Calculations on ordered CaSe0.8S0.2 [I-4m2] with HSEsol yield a calculated electronic band gap of 3.37 eV.
Experiment gives LiBO2 (P21/c) a formation enthalpy of -246.7 kcal/mol (298 K). Calculations on LiBO2 [I-42d] with DFT-r2SCAN yield a formation energy of -2.55 eV atom⁻¹.
Calculations on Pd7InAs2 [I4/mmm] with r2SCAN+rVV10, with independent particles yield an optical constant k of the film at 193 nm of 1.39, a film refractive index at 193 nm of 1.58 and a layer thickness d (OD = 3, λ = 193 nm) of 78 nm.
Calculations on Sr6ScAl(BO3)6 [R-3] with DFT-HSE06 yield a calculated smallest valence-to-conduction band separation at the same k-point of 6.93 eV, a D_calc of 4.17 g/cc and a decomposition energy (negative if stable) of -5 meV/atom.
With anisotropic Eliashberg theory in r2SCAN, we obtain for ZrGa3 [I4/mmm] (spin-orbit: if heavy) a T_c (anisotropic Eliashberg, r2SCAN, any SOC correction included) of 0.0 K.
With Boltzmann equation in r2SCAN+U, we obtain for perovskite yttrium manganate (remark: without scattering by spins) a ratio of κ_ph along the most conductive direction to that along the least conductive (300 K, Boltzmann equation, r²SCAN+U) of 1.33, a minimum over directions of the lattice thermal conductivity κ_l at 300 K from Boltzmann transport using r2SCAN with a Hubbard U correction of 4.97 W m⁻¹ K⁻¹, a r2SCAN+U BTE lattice thermal conductivity κ_lat at 300 K, averaged over x, y and z of 5.82 W m⁻¹ K⁻¹ and an average κ_lat (r2SCAN+U, 300 K, grain size 50 nm) of 3.8 W m⁻¹ K⁻¹.
Calculations on Ag6RhF12 [R-3] with DFT-r2SCAN yield a G of 13 GPa and a Young's modulus (Y) of 35 GPa.
With DFT-r2SCAN, we obtain for MoZn6 [Fm-3m] a formation energy of -0.04 eV atom⁻¹.
Experiment gives Ca2Si5N8 (Cc) an optical gap of 4.96 eV (roughly, at an unstated temperature, by diffuse reflection, on a powder). With an optimally tuned hybrid, we obtain for Ca2Si5N8 [Cc] a calculated electronic band gap of 5.51 eV.
Calculations on ZrOSe [P2_13] with DFT-r2SCAN yield a D_calc of 6.19 g/cc, a decomposition energy (negative if stable) of 34 meV/atom and a cohesion energy of 6.31 eV atom⁻¹.
Calculations on MgZr2N3 [Immm] with DFT-r2SCAN yield a volume per atom of 11.6 A^3/atom.
Calculations on CaPtP(100) surface [Pmc2_1] with r2SCAN+rVV10 yield a work function of 2.22 eV.
With linear response in PBEsol, we obtain for TmZr2Sn [Cmcm] an electron-phonon coupling strength of 0.26.
With r2SCAN+rVV10, we obtain for CdIn2Se2S2(311) surface [F-43m] an E_surf of 0.57 J/m2.
Calculations on Lu2TeO6 (lutetium tellurate) [P4_2/mnm] with DFT-r2SCAN yield a formation energy of -2.70 eV atom⁻¹.
With r2SCAN+rVV10, we obtain for SrIr2In2 [I4/mmm] a formation energy of -0.40 eV atom⁻¹.
With DFT-r2SCAN, we obtain for DyIr2Si2(104) surface [P4/nmm] an E_surf of 1.90 J/m2.
Calculations on Hf4CN3 [R-3m] with DFT-r2SCAN yield a ħω_p (r²SCAN) of 7.42 eV, a r2SCAN square-wire resistivity ρ (w = 8 nm, T = 300 K) of 24.9 μΩ·cm, a Ziman resistivity ρ_e-ph at T = 77 K (r²SCAN) of 2.05 μΩ·cm, a Drude mean free time of electrons at 300 K from the r2SCAN functional of 5.5 fs, a phonon-limited (1/ρ)(dρ/dT) at T = 300 K from r2SCAN of 0.419 % per K and a r2SCAN electrical resistivity anisotropy ratio (max/min) of 1.31.
With r2SCAN+U, we obtain for CaCo2Mn2O8 [Imm2] a formation energy of -1.76 eV atom⁻¹.
With DFT-r2SCAN, we obtain for the (100) surface of NaAg3O2 [Ibam] an E_surf of 0.71 J/m2.
Calculations on Ho4As3S [I4/mmm] with phonons alone in r2SCAN, at 300 K yield an electron mean free path λ at 300 K (r2SCAN, with any SOC correction) of 14.9 nm and a ρ_ph(300 K) from r2SCAN with any SOC correction of 18.15 μΩ·cm.
Calculations on Nd2(CN2)3 (neodymium(III) carbodiimide) [C2/m] with r2SCAN+rVV10 yield a formation energy of -0.92 eV atom⁻¹.
Calculations on CdSeO4 (cadmium selenate) [Pmn2_1] with r2SCAN+rVV10 yield a D_calc of 5.36 g/cc, a decomposition energy (negative if stable) of -30 meV/atom and a cohesion energy of 3.60 eV atom⁻¹.
Calculations on Y2Zr3Si4 [P4_12_12] with DFT-r2SCAN yield a red-green coordinate a* minus yellow-blue coordinate b* of -1.3.